At the MACE-MPA-0 (machine-learned potential) level, hexagonal BiCd2 [P-6m2, hexagonal] shows a cell volume per atom of 27.7 Å³ per atom.
According to GGA-PBEsol, monoclinic Ni2PtSi4Ti [Pm, monoclinic] has a cell volume per atom of 13.6 Å³ per atom.
According to GGA-PBEsol, MgZnO2 [R3m] (+2.4% biaxial strain in the (0001) plane) has a cell volume per atom of 12.2 Å³ per atom.
At the PBE+rVV10L level, hexagonal MoP shows a cell volume per atom of 14.4 Å³ per atom. Experiment gives it a volume of 14.35 Å³/atom (diffraction).
According to GGA-PBEsol, Sc3AlN4 [I4/mmm] (+0.5% biaxial strain in the (001) plane) has a cell volume per atom of 10.7 Å³ per atom.
At the GGA-PBE level, cubic AlN [F-43m, cubic] shows a cell volume per atom of 10.7 Å³ per atom. When AlN (P63mc) is measured, the volume is 10.43 Å³/atom (diffraction).
At the EAM (force field) level, hcp Pd (-2% biaxial strain in the (10-10) plane) shows a cell volume per atom of 14.6 Å³ per atom. Measurements on unstrained Pd (Fm-3m) find a volume of 14.75 Å³/atom (diffraction).
At the PET-OMat-S (machine-learned potential) level, orthorhombic Hf2N4TaTi [Cmmm, orthorhombic] shows a cell volume per atom of 11.0 Å³ per atom.
At the r²SCAN level, rhombohedral HgNa4P2 [R-3m, rhombohedral] shows a cell volume per atom of 26.1 Å³ per atom. In the lab, it shows a volume of 26.32 Å³/atom (diffraction).
According to GGA-PBEsol, rhombohedral Co3Ni3Pt [R3m, rhombohedral] (+2% uniaxial strain along [0001]) has a cell volume per atom of 11.4 Å³ per atom.
At the vdW-DF-cx level, ZnSnN2 [P-6m2] shows a cell volume per atom of 15.0 Å³ per atom.
According to LDA+U, orthorhombic O6Pb2TiZr [Imm2, orthorhombic] has a cell volume per atom of 13.0 Å³ per atom.